Simulation summary

r²SCAN+SOC run on La2Au3Cu intermetallic (Pmm2, no. 25), neutral lanthanum-on-gold antisite defect (LaAu) (next to 3 Au), 24-atom cell, from the pure elements (remark: doubtful: it includes the strain energy of another functional's geometry) finished: ΔE_f = 1.84 eV
PBEsol run on nickel tungstate (NiWO4) (P2/c, no. 13), palladium-on-nickel substitution (PdNi), 12.5% Pd (remark: not the ground state) finished: total magnetic moment per cell = 12 μ_B, max. atomic spin moment m_s = 1.508 μ_B
MS-B86bl run on Y2SbTe (R-3m, no. 166), neutral tellurium-on-antimony antisite defect (TeSb), 28-atom cell, from the pure elements (remark: doubtful: it includes the strain energy of another functional's geometry) finished: ΔE_f = -0.24 eV
HSE03 run on calcium silver zinc fluoride (CaAg2ZnF8) (C2/m, no. 12) finished: calculated bandgap = 0.00 eV
vdW-DF3-opt2 run on La2Zn4GaAl3 (C222), Hf substituting for La, 1 in 6 (remark: doubtful: it includes the strain energy of another functional's geometry) finished: substitutional energy = 2.24 eV
vdW-DF-C09 run on BaSrPd2Ga2 intermetallic (P-3m1, no. 164), neutral gallium monovacancy (VGa), 24-atom cell, from the pure elements (remark: doubtful: it includes the strain energy of another functional's geometry) finished: ΔE_f = 1.41 eV
PBEsol run on tetragonal perovskite SrNbO3 (I4/mcm, no. 140), neutral native oxygen interstitial (O_i), 30-atom cell finished: electronic density of states near the Fermi level (within about 0.4 eV) = 0.226 states/eV per atom
HSE06 run on D022 tantalum trialuminide (I4/mmm, no. 139) finished: electronic density of states near the Fermi level (within about 0.4 eV) = 0.114 states/eV per atom
r2SCAN run on iron germanide (Fe3Ge) (Fm-3m, no. 225), copper-on-iron substitution (CuFe) (next to 8 Fe), 1 in 24 finished: electronic density of states near the Fermi level (within about 0.4 eV) = 0.754 states/eV per atom, near-E_F spin polarization = -51.15 %, total magnetic moment per cell = 55.57 μ_B, max. atomic spin moment m_s = 2.760 μ_B
HSE06 run on In3GaAs4 (P3m1), (11-20) surface, 4.2 Å film finished: calculated minimum direct band gap = 2.489 eV; vs measured: bulk In0.75Ga0.25As (alloy, F-43m): band gap = 0.57 eV (12 K, band-to-band photoluminescence peak)
r²SCAN+rVV10 run on ScPt7 intermetallic (Fm-3m, no. 225), gold-on-platinum substitution (AuPt) (next to 10 Pt and 2 Sc), 1 in 28 finished: electronic density of states near the Fermi level (within about 0.4 eV) = 0.871 states/eV per atom
optB88-vdW run on BaO3 (Aea2), (010) surface, 7.1 Å film finished: surface formation energy = 0.54 J m⁻²
LDA run on Hf2Zn2Ga (Cmmm) (remark: doubtful: it includes the strain energy of another functional's geometry) finished: E_f = -0.34 eV per atom
PBEsol run on LaIrZn intermetallic (P-6m2, no. 187), (11-20) face, 8.6 Å film finished: electronic density of states near the Fermi level (within about 0.2 eV) = 0.480 states/eV per atom
LDA run on Zn4S3Te (P-4m2, no. 115), neutral sulfur monovacancy (VS) (site 2 of 2), 32-atom cell, from the pure elements (remark: doubtful: it includes the strain energy of another functional's geometry) finished: ΔE_f = 4.23 eV
LDA run on hafnium tin selenide (Hf2SnSe6), free-standing 2D crystal finished: calculated energy gap between occupied and unoccupied states = 0.144 eV
r2SCAN run on Mn2IrCo2PtAl2 (P-4m2, no. 115), iron-on-cobalt substitution (FeCo) (site 1 of 2), 1 in 8 finished: substitutional energy = 0.80 eV
PBEsol run on CaMn2NP, (100) film, about 7 Å thick (on the ordered crystal's own axes), with Fe for the outermost Mn finished: E_vac − E_F = 3.86 eV
SG4 run on Ag3InGa3 (P63/mmc) finished: electronic density of states near the Fermi level (within about 0.4 eV) = 0.412 states/eV per atom
PBEsol run on Mg12CSe11 (Cc), middle pair (remark: doubtful: the cells may be in different spin or electronic states, so their differences needn't come from the stated change) finished: E(pair) − E(isolated defects) = -0.447 eV
LDA run on TiNb2Ge6 (C222), neutral Ge vacancy (next to 5 Ge, 4 Nb and 1 Ti), 36-atom cell, from the pure elements (remark: doubtful: it includes the strain energy of another functional's geometry) finished: ΔE_f = 2.35 eV
PBEsol run on Gd2AgZn (P4/mmm), (110) surface, 10.1 Å film finished: E_vac − E_F = 3.23 eV
AM05 run on MgPb3S2Se2 (R-3m, no. 166) finished: hole eff. mass (directional harmonic avg.) = 0.199 m0
r²SCAN+rVV10 run on CoSi (P21/c), Mn substituting for Co, 1 in 16 (remark: doubtful: it includes the strain energy of another functional's geometry) finished: substitutional energy = 0.68 eV